Simulation summary

MgF₂ (magnesium difluoride) (Fd-3m, cubic) by DFT (PBE) => cell volume per atom 27.4 A^3/atom [expt.: MgF2 (P42/mnm): volume 10.88 Å³/atom (diffraction)]
Ba₃BiF₅Mn (R-3m, rhombohedral) by r2SCAN meta-GGA => cell volume per atom 22.8 A^3/atom
Ag₃HgO₈P₂ (C2/m, monoclinic) by r2SCAN meta-GGA => cell volume per atom 12.8 A^3/atom
O₆Sr₂Xe (P2₁/c, monoclinic) by DFT (PBE) => cell volume per atom 16.3 A^3/atom
KLaO₆Re₂ (Pmma, orthorhombic) by r2SCAN meta-GGA => cell volume per atom 12.5 A^3/atom
Cs2MgFe(CN)6 (Fm-3m), no spin by r2SCAN+rVV10 => cell volume per atom 17.2 A^3/atom
ThHfIr2 (P21/m) by r2SCAN meta-GGA => cell volume per atom 20.6 A^3/atom
CuAlO₂ (copper(I) aluminate) (I-4m2, tetragonal) by DFT (PBE) => cell volume per atom 12.9 A^3/atom [expt.: CuAlO2 (R-3m): volume 10.04 Å³/atom (diffraction)]
Mo3TeSe3 (R-3) by r2SCAN+rVV10 => cell volume per atom 22.1 A^3/atom
CoKNNa (Pmmm, orthorhombic) by r2SCAN meta-GGA => cell volume per atom 24.1 A^3/atom
AgCsF₅ (Ima2, orthorhombic) by r2SCAN+rVV10 => cell volume per atom 18.1 A^3/atom
BaBeH₄O₄ (P-1, triclinic) by r2SCAN+rVV10 => cell volume per atom 9.7 A^3/atom
Ba₂IrO₆Sc (Fm-3m, cubic) by r2SCAN meta-GGA => cell volume per atom 13.5 A^3/atom
Mn₂Ni₃P₃ (I4/mmm, tetragonal) by r2SCAN+rVV10 => cell volume per atom 12.8 A^3/atom
CuPYb (I4₁md, tetragonal) by r2SCAN meta-GGA => cell volume per atom 17.6 A^3/atom
AgBiI₂O (P2₁/m, monoclinic) by DFT (PBEsol) => cell volume per atom 25.8 A^3/atom
WC-type chromium monocarbide by r2SCAN meta-GGA => cell volume per atom 8.2 A^3/atom
Ho4ScO5Br5 (P4/ncc) by r2SCAN+rVV10 => cell volume per atom 21.0 A^3/atom
Co3Fe9O16 (P2/m) by r2SCAN+U => cell volume per atom 10.6 A^3/atom
Li2PtF6 (P42/mnm) by r2SCAN meta-GGA => cell volume per atom 10.8 A^3/atom [expt.: volume 10.93 Å³/atom (150 K, diffraction)]
KNOSn (P3m1, trigonal) by r2SCAN+rVV10 => cell volume per atom 16.8 A^3/atom
FeSe₃TeZn₃ (Pmm2, orthorhombic) by r2SCAN meta-GGA => cell volume per atom 24.1 A^3/atom
Rh3Sn (I4/mmm) by r2SCAN meta-GGA => cell volume per atom 15.1 A^3/atom
GdNiZnGa3 (Cmcm) by r2SCAN+rVV10 => cell volume per atom 16.5 A^3/atom
H₂Mn₃Na₄S₆ (Cm, monoclinic) by r2SCAN meta-GGA => cell volume per atom 21.5 A^3/atom
AsCoCrO₅ (C2/c, monoclinic) by r2SCAN meta-GGA => cell volume per atom 11.5 A^3/atom
CrWCl4F2 (P4/m) by r2SCAN+U => cell volume per atom 21.4 A^3/atom
Li₃NdSb₂ (P-3m1, trigonal) by DFT (PBE) => cell volume per atom 22.3 A^3/atom
YMg3N3 (R-3m) by r2SCAN meta-GGA => cell volume per atom 13.1 A^3/atom
CsNiF₃ (cesium nickel trifluoride) (Pm-3m, cubic) by r2SCAN+U => cell volume per atom 14.7 A^3/atom [expt.: CsNiF3 (P63/mmc): volume 17.60 Å³/atom (diffraction)]
As₂CsMn₂Na (P4/nmm, tetragonal) by r2SCAN+rVV10 => cell volume per atom 25.9 A^3/atom
CrMnO₆W (P4₂nm, tetragonal) by r2SCAN+U => cell volume per atom 10.6 A^3/atom